LDA gives In3Ga2AlP6 [#21] a mean electron mass of 0.10 m_e.
r²SCAN gives Si2SnGe [P31m] (-3% biaxial strain in the (0001) plane) an energy relative to the unstrained cell of 26.14 meV/atom and a mean in-plane stress, positive in tension of -6.099 GPa.
GGA-PBE gives Ag7CuNi4Sn4 [#6] a lattice constant a of 5.809 Å, a lattice constant b of 4.447 Å, a lattice constant c of 10.61 Å, a density of 9.380 g/cm³, a mean distance to the nearest neighbour of 2.690 Å and a β of the conventional cell of 99.28 °.
GGA-PBE gives Ga3P2As [Imm2] a volume of 22 Å³/atom.
GGA-PBEsol predicts that TlAg2I3 [Cmcm] (on the lattice of CsAg2I3) has a mean distance to the nearest neighbour of 2.921 Å and a mean distance from the Tl site to its 8 nearest neighbours of 3.800 Å.
rigid-ion Morse (force field) gives rutile GeO2 [P42/mnm] (at 9 GPa) (remark: without LO-TO splitting) a top optical phonon of 1016 cm-1. In experiments on GeO2 (rutile, P42/mnm) at ambient pressure, the highest zone-centre phonon is 870 cm⁻¹ (single crystal, nonpolarized backscattering Raman).
GGA-PBE gives HfZrTiN3 [#44] a lattice constant a of 3.166 Å, a lattice constant b of 4.480 Å, a lattice constant c of 9.500 Å, a density of 8.863 g/cm³, a mean distance to the nearest neighbour of 2.211 Å and a shortest distance from Zr to its first shell of neighbours of 2.240 Å.
PBE+D3(BJ) gives WMoS2Te2 [#156] (+1.5% biaxial strain parallel to (0001)) a lattice constant a of 3.369 Å, a lattice constant c of 12.73 Å, a density of 7.951 g/cm³, a mean distance to the nearest neighbour of 2.529 Å, a shortest distance from Te to its first shell of neighbours of 2.719 Å and a longest distance from Te to its first shell of neighbours of 2.725 Å.
GGA-PBEsol predicts that zinc-blende GaSb [F-43m] (+2% biaxial strain in the (001) plane, other dimensions held) has an energy relative to the unstrained cell of 7.178 meV/atom and a mean in-plane stress, positive in tension of 2.136 GPa.
GGA-PBE gives KNdTe2 [#166] a density of states within about 0.2 eV of the Fermi level of 1.266 states/eV per atom, a mean Fermi velocity of 0.858 10⁵ m/s, a spin polarisation near the Fermi level of 99.83 % and a largest spin moment on one atom of 3.207 μB.
GFN1-xTB (tight binding) gives TaSi4C5 [#160] a calculated band gap of 0.0 eV.
GGA-PBEsol predicts that NaNbS2 [#194] has a density of 4.294 g/cm³, a mean distance to the nearest neighbour of 2.559 Å, a lattice constant a of 3.380 Å, a lattice constant c of 14.07 Å and a mean distance from the S site to its 7 nearest neighbours of 2.696 Å. In the lab, NaNbS2 (P63/mmc) shows a = 3.366, c = 14.52 Å (diffraction).
SevenNet-0 (machine-learned potential) gives ZnIn2O4 [Pnma] (at 1.5 GPa) a volume of 13 Å³/atom.
r²SCAN+rVV10 predicts that Hf4NbN5 [#71] has a calculated band gap of 0.0 eV.
r²SCAN predicts that Sr2SbTaO6 [#87] has a mean electron mass of 0.52 m_e.
LDA gives K2CdF2I2 [P4/mmm] a volume of 27 Å³/atom.
RPBE predicts that RuPdTiSi6 [#156] has a volume of 16 Å³/atom.
GGA-PBE gives Hf2Ti2VN5 [#160] a density of 9.260 g/cm³, a mean distance to the nearest neighbour of 2.163 Å, a lattice constant a of 3.087 Å, a lattice constant c of 37.39 Å and a mean distance from the V site to its 6 nearest neighbours of 2.127 Å.
GGA-PBE predicts that Cr3Si-type V3As (under biaxial strain of +1.5% in the (110) plane, other dimensions fixed) has a lowest optical phonon at the zone centre (negative if imaginary) of 136.4 cm⁻¹.
PBEsol+U gives Li2FeP2S6 [#149] (+1% biaxial strain parallel to (0001)) a net moment of 0.4 μB/atom.
GGA-PBEsol gives K2SbNbO6 [#123] (-2.4% biaxial strain parallel to (001)) a volume of 12 Å³/atom.
MACE-MPA-0 (machine-learned potential) gives CoFe3 [#123] a volume of 12 Å³/atom.
r²SCAN predicts that ScInN2 [#156] has a volume of 15 Å³/atom.
TPSS predicts that CeBiSe2Cl2 [#99] has a net moment of 0.2 μB/atom.